Computed values

Calculations on Ir₂Si₃S₃ [R-3] with DFT-HSE06 yield a computed direct band gap of 2.13 eV.
Calculations on CsFe6Co14As6 [P-3m1] with DFT-r2SCAN yield an E_form of -0.05 eV/atom.
With DFT-r2SCAN, we obtain for SnRhRuSc₃Cs [I4/mmm] a magnetic moment of 0.00 μB/atom.
With the study of a defect (r2SCAN, against HSE06's band edges), we obtain for a gallium-on-silicon substitution in Al₂Be₃Si₃As₈ [P-4] a ΔH_f of the defect at E_F = E_VBM + E_g/2 in its most favorable growth limit of -0.52 eV.
Calculations on zinc telluride [P6₃mc] with DD-RSH-CAM with spin-orbit coupling yield a computed bandgap energy of 2.50 eV. Measurements on ZnTe (F-43m) find a band gap of 2.26 eV.
With DFT-r2SCAN, we obtain for the (01-12) surface plane of NbTaC [P3m1] a surface energy γ of 2.93 J/m2.
Calculations on a dilute Ru solute in Zr35Ru [P-6m2] with DFT-r2SCAN yield an enthalpy of solution of the dopant of 0.18 eV, a dopant solution energy at the solubility limit of 1.62 eV, a dopant relaxation volume of -10.3 Å³ and a solute-vacancy binding energy of 0.26 eV.
Calculations on SrCa(O2)(OH)2 [C2/m] with DFT-r2SCAN yield an average volume per atom of 12.7 A^3/atom.
Calculations on Hf₂Ba₃K₂O₅ClF₅ [P4/nmm] with r2SCAN+rVV10 yield an average volume per atom of 17.1 A^3/atom.
Calculations on In₃IrB₄O₁₂ [P-1] with DFT-r2SCAN yield an E_form of -2.10 eV/atom.
With r2SCAN+rVV10, we obtain for CdAg₂SiO₄ [Pc] a shear elastic modulus of 13 GPa and a modulus of elasticity of 38 GPa.
With DFT-r2SCAN, we obtain for tetragonal spinel ferrous chromite a calculated density of 5.11 g/cm3 and an energy above the convex hull of competing phases of 7 meV/atom. When FeCr2O4 (spinel, Fd-3m) is measured, the density is 4.97 g/cm³.
Calculations on L12 PdNi₃ [Pm-3m] with DFT-r2SCAN yield a maximum on-site magnetic moment of 0.88 Bohr magnetons, a saturation magnetisation μ_0M_s of 0.67 T, an unsigned degree of spin polarisation at E_F of 78 % and a lowest energy among non-FM spin configurations, referenced to FM of 88.7 meV per magnetic atom. Experimentally, Ni0.75Pd0.25 (alloy, Fm-3m) has a saturation moment per atom of 0.59 μB.
With r2SCAN+rVV10, we obtain for Pr₂LiBN₂Te₂ [C2] (remark: 4f moments left out; the magnetic order is undecided) a magnetic moment of 0.03 μB/atom.
Calculations on Sn₂Ru₈Fe₂Ti₅Si₃ [Cm] with r2SCAN+rVV10 yield a calculated density of 9.03 g/cm3 and a cohesive energy per atom of 6.18 eV/atom.
With DFT-r2SCAN, we obtain for Cu3GeS4 [I-42m] a shear elastic modulus of 34 GPa and a modulus of elasticity of 90 GPa.
Calculations on the (001) surface plane of BiMgK [P4/nmm] with DFT-r2SCAN yield an E_vac − E_VBM of 2.30 eV.
With DFT-r2SCAN, we obtain for the (100) surface plane of Ga₂In₃Rh₄Li [Cmmm] a work function Φ of 3.72 eV.
Calculations on Ga5O6N [P63mc] with G0W0 with the Bethe-Salpeter equation (from r2SCAN) yield a computed G0W0+BSE optical gap of 4.31 eV, a lowest G₀W₀-BSE excitation energy at Q = 0 of 4.31 eV and a computed binding energy of the exciton associated with the optical gap of 0.29 eV.
Calculations on the (331) surface plane of SnAl₇Cu₂₄ [Fm-3m] with DFT-PBEsol yield a surface energy γ of 1.68 J/m2.
Calculations on Ti₅C₄N [R-3m] with DFT-r2SCAN yield a computed bandgap energy of 0.00 eV.
Calculations on hydrogen at an interstitial site in Zn₃MgTe₄ [I-42m] with DFT-r2SCAN yield a H binding energy (one added atom) of -1.88 eV, a partial atomic volume of a single added H atom of 14.9 Å³ and a change in total magnetization of the cell upon insertion of one H atom of 1 Bohr magnetons.
Calculations on zinc tin diphosphide [P-42c] with DFT-HSE06 yield a computed bandgap energy of 1.30 eV. Measurements on ZnSnP2 (chalcopyrite, I-42d) find a band gap of 1.6 eV.
Calculations on ScZr2Al [P4/mmm] with DFT-r2SCAN yield a magnetic moment of 0.00 μB/atom.